Computed values

Q: What does EAM (force field) give for intermetallic TiMo$_{2}$Cu [#216]?
A: The G$_{VRH}$ is 68.99 GPa, the E$_{Hill}$ is 179.4 GPa, the elastic tensor component C$_{11}$ is 217.1 GPa, the elastic tensor component C$_{12}$ is 116.2 GPa, the elastic tensor component C$_{44}$ is 85.12 GPa and the ν$_{VRH}$ is 0.300.

Task: estimate the WC result for lanthanum rhodium telluride (LaRhTe) [#216].
Answer: average volume per atom 24.8 Å3/atom

Task: estimate the LC-ωPBE result for tin zinc sulfide (SnZnS$_{2}$) [#160].
Answer: computed lowest direct bandgap 6.186 eV

Task: estimate the SevenNet-l3i5 (machine-learned potential) result for magnesium copper zinc oxide (MgCu$_{2}$Zn$_{2}$O$_{5}$) [#160].
Answer: average volume per atom 12.1 Å3/atom

Task: estimate the PBEsol+DMFT result for PdGeSe$_{4}$ [#10].
Answer: largest local d moment surviving at long times in the paramagnet 0.038 μ_B and largest instantaneous d-shell moment m$_{inst}$ 0.961 μ_B

Q: What does PBEsol give for Mn2FePt9 [P-3m1]?
A: The S-wave velocity of the polycrystalline material is 2.400 km s⁻¹ and the Debye temperature Θ$_{D}$ from the average sound velocity is 328.3 K.

When PtFe3 (Pm-3m) is measured, the ordered moment is 2.7 μB (for Fe).
Task: estimate the r²SCAN result for L12-ordered PtFe$_{3}$.
Answer: density of states within about 0.4 eV of the Fermi energy 0.874 states/eV per atom, DOS spin polarization near E$_{F}$ -73.25 %, frequency of the highest optical mode at Γ in the computed cell 287.6 1/cm and largest single-site spin moment (m$_{max}$) 3.111 μ_B

Task: estimate the PBEsol result for Zn2BiSbO6 [R-3].
Answer: elastic tensor component C$_{13}$ 96.57 GPa, elastic tensor component C$_{33}$ 166.5 GPa, elastic tensor component C$_{44}$ 53.81 GPa, ν$_{VRH}$ 0.330, speed of sound (longitudinal, polycrystalline) 5.489 km s⁻¹ and S-wave velocity of the polycrystalline material 2.763 km s⁻¹

Task: estimate the r2SCAN0 result for AgGaSe2O8 [C2/m] (on the lattice of AgInSe2O8).
Answer: computed lowest direct bandgap 4.250 eV

Q: What does LDA give for HfSSe [#156] (under 6 GPa)?
A: The average volume per atom is 19.7 Å3/atom.

In experiments on BeO (P63mc) at ambient pressure, the band gap is 10.6 eV.
Q: What does HSE06 give for beryllium monoxide [#223] (under 5 GPa)?
A: The computed bandgap energy is 7.12 eV.

Task: estimate the SevenNet-0 (machine-learned potential) result for Ta$_{2}$V$_{2}$GeSi [#99].
Answer: E$_{f}$ -0.51 eV/atom

Q: What does r²SCAN give for Sn$_{2}$Si$_{5}$C [#35]?
A: The average volume per atom is 20.4 Å3/atom.

Task: estimate the PBEsol result for silver lead bromide (AgPbBr$_{3}$) [#6] (-1.2% (001) biaxial strain).
Answer: energy relative to the unstrained structure 0.777 meV atom⁻¹ and mean in-plane normal stress in the tension-positive convention -0.359 GPa

Q: What does r2SCAN+rVV10 give for VClBr$_{3}$ [#31] (under 2 GPa)?
A: The net magnetization is 0.20 μB/atom.

Q: What does PBEsol give for Cd2BiSbO6 [R-3] (remark: without LO-TO splitting)?
A: The highest Γ-point phonon frequency is 625 1/cm.

Q: What does AK13 give for InAl$_{5}$P$_{3}$Sb$_{3}$ [#156]?
A: The m$_{e}$* is 0.26 m₀.

Task: estimate the PBEsol result for NaPS$_{2}$ [#15].
Answer: computed lowest direct bandgap 1.271 eV

Q: What does vdW-DF3-opt1 give for HfZr$_{2}$S$_{3}$Te$_{3}$ [#8]?
A: The E$_{f}$ is -1.30 eV/atom.

Q: What does PBEsol give for In2BN2As [P3m1]?
A: The average volume per atom is 15.3 Å3/atom.

Q: What does PBEsol give for calcium lead bismuth antimonide (Ca$_{3}$Pb$_{6}$BiSb$_{2}$) [#12]?
A: The average volume per atom is 28.5 Å3/atom.

Q: What does SCAN give for Mg5TiAl2 [C222]?
A: The net magnetization is 0.27 μB/atom.

Q: What does optB88-vdW give for CdSn4Te5 [I4/mmm] (remark: doubtful: it includes the strain energy of another functional's geometry)?
A: The E$_{f}$ is -0.31 eV/atom.

Q: What does HSE06 give for rhodium zinc germanide (Rh$_{2}$ZnGe) [#123]?
A: The elastic tensor component C$_{13}$ is 150.4 GPa, the elastic tensor component C$_{33}$ is 261.7 GPa, the elastic tensor component C$_{44}$ is 40.56 GPa, the ν$_{VRH}$ is 0.380, the speed of sound (longitudinal, polycrystalline) is 5.029 km s⁻¹ and the S-wave velocity of the polycrystalline material is 2.213 km s⁻¹.

Q: What does r2SCAN0 give for PtSiS [Pca21] (at 5 GPa)?
A: The computed lowest direct bandgap is 3.308 eV.

Q: What does r²SCAN give for potassium scandium bromide (K$_{3}$ScBr$_{6}$) [#12]?
A: The E$_{f}$ is -2.09 eV/atom.

Task: estimate the r2SCAN+D3(BJ) result for ScBiSb$_{2}$Se$_{2}$Te$_{4}$ [#6].
Answer: average distance d$_{avg}$ from Sb to the 6 nearest atoms 2.995 Å and average distance d$_{avg}$ from Bi to the 6 nearest atoms 3.104 Å

Q: What does MACE-MPA-0 (machine-learned potential) give for MgSb$_{4}$O$_{8}$ [#2]?
A: The B$_{0}$ is 75 GPa.

Q: What does r²SCAN give for gallium aluminum nitride (GaAl$_{3}$N$_{4}$) [#160] (+2% (0001) biaxial strain)?
A: The out-of-plane strain ε$_{⊥}$ for the (0001) orientation is -0.712 %.

Task: estimate the HSE06 result for In3GaAl2N6 [P3m1] (-2.4% biaxial strain in the (0001) plane).
Answer: computed bandgap energy 1.48 eV

Q: What does r2SCAN+D3(BJ) give for AgHS [#39] (+1.5% (100) biaxial strain) (remark: without LO-TO splitting)?
A: The highest Γ-point phonon frequency is 2435 1/cm.

Q: What does HSE06 give for magnesium cadmium zinc oxide (MgCd$_{2}$Zn$_{2}$O$_{5}$) [#160] (+1% (10$\bar{1}$0) biaxial strain)?
A: The a-axis length is 3.327 Å, the c-axis lattice parameter is 42.33 Å, the ρ is 5.587 g/cm3, the ⟨d$_{NN}$⟩ is 2.013 Å, the distance from cadmium to the closest atom in its first coordination shell is 2.156 Å and the longest Cd bond length in the first coordination shell is 2.203 Å.